Simulation summary

BiAsSe3 (space group P21/m, No. 11) by PBEsol -> calculated minimum vertical band gap 0.591 eV
Zr2Mn (space group I4/mmm) by OFR2 -> volume 18.0 Å³ per atom
FeCo3Si2 (space group Cm, No. 8), Cm order with 38% unlike pairs by HSE06 (remark: doubtful: it includes the strain energy of another functional's geometry) -> energy measured from that of the C2/m ordering with an unlike-pair fraction of 47% 89.96 meV per atom
C2H2N2O (space group Pnma, No. 62), at 1 GPa by r²SCAN+D3(BJ)-ATM -> volume 10.2 Å³ per atom
LaScCu2O4 (space group P-3m1) by SevenNet-l3i5 (machine-learned potential) -> ΔE_f -2.25 eV/atom
CoPdAu2In (space group P3m1, No. 156), +1% uniaxial strain along [0001] by PBEsol -> density of electronic states g(E) within roughly 0.4 eV on either side of the Fermi level 0.937 states/eV per atom, max. atomic spin moment m_s 1.869 Bohr magnetons, strain-induced change in total energy 0.848 meV per atom, axial stress under uniaxial loading (tensile positive) 1.511 GPa
Co2PtPd (space group P4/mmm, No. 123) by LDA -> compression modulus 253 GPa
delta-tungsten mononitride, +1.5% uniaxial strain along [0001] by r2SCAN -> density of electronic states g(E) within roughly 0.2 eV on either side of the Fermi level 0.506 states/eV per atom, average v_F 7.280 10⁵ m/s, strain-induced change in total energy 2.777 meV per atom, axial stress under uniaxial loading (tensile positive) 6.740 GPa
Sn2ZrS4Te2 (space group P-3m1), -2.25% uniaxial strain along [11-20], other dimensions held by LDA -> calculated band gap 0.00 eV
Ti3Se4Te2 (space group P-6m2, No. 187) by rev-vdW-DF2 -> calculated band gap 0.00 eV
Rb2PdH6 (space group Fm-3m, No. 225), +0.5% biaxial strain in the (001) plane by PBEsol0 -> volume 16.8 Å³ per atom
La4Y2Ge3Se3 (space group Cm, No. 8) by HSE06 (remark: doubtful: it includes the strain energy of another functional's geometry) -> relative energy vs. C2/m ordering -3.850 meV per atom
Ge3As2Sb (space group C2/m, No. 12) by HSE06+D3 -> shortest Ge–neighbor distance in the first coordination shell 2.438 Å, maximum first-shell bond length around germanium 2.656 Å
CdHg4S2Se3 (space group Imm2, No. 44) by HSE06 (remark: doubtful: the gap is so narrow that the bands may be inverted) -> CBM effective mass 0.03 mₑ
Ba2CuSi2O7 (space group P-421m, No. 113), at 2 GPa by r²SCAN+rVV10 -> net spin moment 0.08 Bohr magnetons per atom
Mo2MnS2Se4 (space group P3m1) by r²SCAN+rVV10 (remark: not the ground state; doubtful) -> ΔE_f -0.71 eV/atom
Sn2MgO3 (space group Pmn21, No. 31), +2% biaxial strain in the (001) plane, other dimensions held by PBEsol -> calculated minimum vertical band gap 1.366 eV
PbSi5 (space group Fmm2), -3% uniaxial strain along [100], other dimensions held by PBEsol -> density of electronic states g(E) within roughly 0.4 eV on either side of the Fermi level 0.171 states/eV per atom, strain-induced change in total energy 8.706 meV per atom, axial stress under uniaxial loading (tensile positive) -3.790 GPa
CsCl-type LaIn (space group Pm-3m, No. 221) by AM05 -> density of electronic states g(E) within roughly 0.2 eV on either side of the Fermi level 0.566 states/eV per atom, average v_F 3.298 10⁵ m/s
BaLaFe2O6 (space group P4/mmm) by PET-OMat-S (machine-learned potential) (remark: without LO-TO splitting) -> highest-frequency Γ mode without LO–TO splitting 525 1/cm
A15 V3Ir by MACE-MPA-0 (machine-learned potential) -> volume 13.4 Å³ per atom [measured: volume = 13.70 Å³/atom (diffraction)]
CaPdAl6 (space group P4/mmm, No. 123) by PET-OMAD-S (machine-learned potential) -> C44 45.75 GPa, ν_H 0.275, longitudinal sound velocity v_l (polycrystalline) 6.095 km s⁻¹, v_t (polycrystal) 3.398 km s⁻¹, Debye temperature from elastic constants 421.4 K
CsHgN3O6 (space group R3, No. 146) by r2SCAN -> CBM effective mass 0.45 mₑ
Tc3Si2Te6 (space group P-31c, No. 163) by r2SCAN -> D_calc 7.081 g/cc, mean nearest-neighbor separation 2.552 Å, unit-cell parameter a 7.054 Å, c-axis length 12.14 Å
Chevrel-phase Mo3Te4, +1% uniaxial strain along [0001] by PBEsol -> volume 24.8 Å³ per atom [measured: unstrained Mo3Te4 (R-3): volume = 24.94 Å³/atom (293 K, diffraction)]
FeSeO (space group P21/c), at 5 GPa by r2SCAN -> calculated band gap 1.08 eV
In2AsBi (space group I-42d, No. 122) by r2SCAN -> ΔE_f -0.22 eV/atom
Y4CSeS (space group Imma, No. 74) by PBEsol -> unit-cell parameter a 7.562 Å, b 10.91 Å, c-axis length 7.827 Å, D_calc 4.924 g/cc, mean nearest-neighbor separation 2.559 Å
Ti2Ag3 (space group I4/mmm, No. 139) by HSE06 -> density of electronic states g(E) within roughly 0.2 eV on either side of the Fermi level 0.463 states/eV per atom, DOS spin polarization near E_F 1.45 %, C11 116.7 GPa, C12 123.9 GPa, C13 78.14 GPa, C33 152.7 GPa
KNiO6I (space group P312) by PBEsol+DMFT -> largest local d moment surviving at long times in the paramagnet 0.000 Bohr magnetons, maximum equal-time d-shell moment 1.181 Bohr magnetons
Ga2AlAs2P (space group P3m1, No. 156) by r2SCAN -> D_calc 4.378 g/cc, mean nearest-neighbor separation 2.412 Å, unit-cell parameter a 3.947 Å, c-axis length 19.52 Å, average P-site bond length (4 nearest neighbors) 2.395 Å
ZnSc2GeN4 (space group I-42m, No. 121) by PBEsol -> ΔE_f -0.97 eV/atom